Compound & Space group & System & Theory & Remark & Result & experiment \\
\hline
NbWS$_{4}$ & - & two-dimensional structure & r2SCAN meta-GGA & - & work function φ 6.1 eV & - \\
W$_{2}$MoCrN$_{4}$ & P$\bar{3}$m1 & - & DFT-LDA & doubtful; without LO-TO splitting & highest phonon wavenumber at q = 0 (without LO–TO splitting) 658 cm-1 & - \\
YP & Fm-3m & - & CHGNet 0.3.0 (machine-learned potential) & - & cell volume per atom 23 Å3/atom & volume 22.57 Å³/atom (diffraction) \\
Fe$_{3}$In$_{2}$ & R$\bar{3}$m & - & PET-OMat-S (machine-learned potential) & - & shear modulus (VRH average) 34.26 GPa; Hill Young's modulus E$_{H}$ 90.67 GPa; elastic tensor component C$_{11}$ 154.6 GPa; elastic tensor component C$_{12}$ 85.59 GPa; elastic tensor component C$_{13}$ 39.56 GPa; elastic tensor component C$_{33}$ 141.2 GPa & - \\
Mn$_{2}$Sb$_{2}$O$_{5}$ & P$\bar{3}$m1 & - & rev-vdW-DF2 & - & cell volume per atom 14 Å3/atom & - \\
Cd$_{3}$Hg$_{2}$S$_{2}$Te$_{3}$ & Cm & - & DFT-LDA & - & minimum first-shell coordination distance d$_{min}$ of Hg 2.538 angstrom; maximum distance from Hg to its first-shell neighbors 2.785 angstrom & - \\
YHg & Pm$\bar{3}$m & - & DFT (PBEsol) & - & elastic tensor component C$_{44}$ 39.73 GPa; ν$_{H}$ 0.330; v$_{L}$ (polycrystal) 3.392 km s⁻¹; aggregate shear-wave velocity V$_{S}$ 1.708 km s⁻¹; Θ$_{D}$ (elastic) 196.0 K & - \\
NbSiC$_{2}$ & P6$_{3}$mc & - & DFT (PBEsol) & - & elastic tensor component C$_{33}$ 392.8 GPa; elastic tensor component C$_{44}$ 40.99 GPa & - \\